HSE06 predicts that Ni10SnSi (C2/m) (remark: doubtful: the cell isn't fully relaxed) has a near-Fermi-level density of states (DOS, window half-width ≈ 0.4 eV) of 0.308 states/eV per atom, a spin polarization near the Fermi level of -8.60 % and a largest atomic spin magnetic moment of 0.776 μB.

GW (G₀W₀@HSE06) gives cubic TaMnCoAl (F-43m) (at 3 GPa) a calculated band gap of 0.7 eV.

PBEsol predicts that orthorhombic LaCuGa (Imm2) has a λep of 0.468 and an electronic MFP λe (T = 300 K) of 3.908 nm.

MACE-MPA-0 (machine-learned potential) gives BaLaAg2Sn2 (P-3m1) a minimum optical phonon frequency ω_min at the Γ point (imaginary modes negative) of 42.71 cm⁻¹.

HSE06 predicts that Sr3Sc2Ag2O5Se2 (I4/mmm) has a calculated band gap of 2.3 eV. In the lab, it shows a band gap of 2.4 eV (polycrystal, 295 K, diffuse reflectance).

HISS predicts that Y3Ni2Au (P4/mmm) has a minimum optical phonon frequency ω_min at the Γ point (imaginary modes negative) of 46.05 cm⁻¹.

rev-vdW-DF2 gives cubic Ga4Sb3P (P-43m) a near-Fermi-level density of states (DOS, window half-width ≈ 0.4 eV) of 0.069 states/eV per atom.

WC predicts that rhombohedral RbBrF6 (R-3m) (ε_biax = -1.5% in the (10-10) plane) (remark: without LO-TO splitting) has a highest Γ-point phonon frequency of 537 cm⁻¹. In experiments on unstrained RbBrF6 (R-3), the highest zone-centre phonon is 564 cm⁻¹ (powder, Raman spectroscopy at room temperature).

vdW-DF2 predicts that tetragonal BaRh2GeAs (I4mm) has a cell volume per atom of 24 Å³ per atom.

PBEsol predicts that Ta5Mo2 (R-3m) has a cell volume per atom of 17 Å³ per atom.

MACE-MPA-0 (machine-learned potential) predicts that monoclinic Ag3As11 (Cm) (biaxially strained by +2% in the (001) plane, cell otherwise fixed) has an E(ε) − E(0) of 5.120 meV per atom.

PET-OMAD-S (machine-learned potential) gives orthorhombic InB4Sb5 (Imm2) (remark: without LO-TO splitting) a highest Γ-point phonon frequency of 601 cm⁻¹.

MS0 gives tetragonal Y2IrAuC (P4/mmm) a formation energy of -0.7 eV per atom.

rVV10 predicts that monoclinic AlCl2I (C2/m) (with the lattice vectors of GaCl2I) (remark: without LO-TO splitting) has a highest Γ-point phonon frequency of 519 cm⁻¹.

PBEsol predicts that tetragonal TiZnGa2 (P4/mmm) has a near-Fermi-level density of states (DOS, window half-width ≈ 0.2 eV) of 0.281 states/eV per atom, a ⟨vF⟩ of 6.751 10⁵ m/s, a free-carrier plasma energy averaged over all directions of 5.295 eV, an in-plane Drude plasma frequency of 5.205 eV, an unscreened plasma frequency along c of 5.471 eV and a product of resistivity and electron mean free path, averaged over directions of 13.88 10⁻¹⁶ Ω m².

PBEsol gives orthorhombic Al3Ni2 (Immm) (ε_biax = +2% in the (100) plane) a near-Fermi-level density of states (DOS, window half-width ≈ 0.2 eV) of 0.437 states/eV per atom, an E(ε) − E(0) of 7.571 meV per atom and a mean in-plane stress σ∥ (positive = tensile) of 4.490 GPa.

r2SCAN predicts that Y2Se3 (C2/m) has a cell volume per atom of 29 Å³ per atom.

PET-OMat-S (machine-learned potential) gives hexagonal Li2Sr2PBi (P-6m2) a G_Hill of 26.65 GPa, a Hill-averaged Young's modulus of 63.73 GPa, a second-order elastic constant C11 of 77.32 GPa, a second-order elastic constant C12 of 19.29 GPa, a second-order elastic constant C13 of 18.96 GPa and a second-order elastic constant C33 of 50.93 GPa.

PBEsol gives orthorhombic Zr2TaRu6In3 (Cmmm) a polycrystalline longitudinal elastic wave velocity vl of 5.397 km s⁻¹, a transverse acoustic velocity vT in polycrystalline form of 2.869 km s⁻¹ and a Debye temperature (elastic) of 376.7 K.

PBEsol gives tetragonal BeAg2I4 (I-42m) a K0 of 18 GPa.

r2SCAN predicts that monoclinic Zn3PdAg (C2/c) (at 7.5 GPa) has a near-Fermi-level density of states (DOS, window half-width ≈ 0.2 eV) of 0.260 states/eV per atom.

r2SCAN gives rhombohedral ThNF (R-3m) (biaxially strained by +2.25% in the (0001) plane, cell otherwise fixed) (remark: without LO-TO splitting) a highest Γ-point phonon frequency of 561 cm⁻¹.

PET-OMat-S (machine-learned potential) predicts that Rb2YbCl4 (I4/mmm) (remark: without LO-TO splitting) has a highest Γ-point phonon frequency of 263 cm⁻¹.

PBEsol gives tetragonal K2Li2SeTe (P4mm) (uniaxial strain ε = -1.2% along [110]) a static dielectric constant κ of 9.

HSE06 gives trigonal BaCaLi2P2 (P-3m1) a calculated band gap of 1.4 eV.

HSE12s predicts that Nb2PdSi2 (Immm) (+0.75% uniaxial strain along [100]) has a cell volume per atom of 15 Å³ per atom.

r2SCAN gives BiAsO4 (Pbcn) a lattice constant a of 4.907 Å, a b-axis length of 12.15 Å, a c-axis lattice parameter of 5.296 Å, a crystal density of 7.321 g/cc, an average nearest-neighbor distance ⟨dNN⟩ of 1.822 Å and an average distance d_avg from Bi to the 8 nearest atoms of 2.484 Å. When BiAsO4 (rooseveltite, monazite type, P21/c) is measured, the density is 6.86 g/cm³.

HSE06 predicts that tetragonal EuB2 (I4/mmm) (with the lattice vectors of EuC2) has a near-Fermi-level density of states (DOS, window half-width ≈ 0.2 eV) of 0.392 states/eV per atom, a spin polarization near the Fermi level of 12.56 % and a largest atomic spin magnetic moment of 6.341 μB.

PBEsol predicts that BaAu2SiTe3Se (P1) has a cell volume per atom of 30 Å³ per atom.

r²SCAN+D3(BJ) gives Zr2TiSe3H3I3 (Cm) a conduction-band effective mass of 1.06 m_e.

PET-OMat-S (machine-learned potential) gives orthorhombic Ni5Sn (Cmmm) a cell volume per atom of 12 Å³ per atom.

r2SCAN gives MgCdO2 (R3m) a crystal density of 4.997 g/cc, an average nearest-neighbor distance ⟨dNN⟩ of 2.022 Å, a lattice constant a of 3.373 Å, a c-axis lattice parameter of 17.07 Å and a mean distance between the oxygen site and the 4 closest atoms of 2.095 Å.